Calculated properties

Crystal  Case  Method  Calculated minimum direct band gap [eV]  measured
λ-Ta₂O₅  at 10 GPa  HSE06@PBE  4.141  Ta2O5 (Amm2) at ambient pressure: band gap 4.0 eV (powder, diffuse reflectance)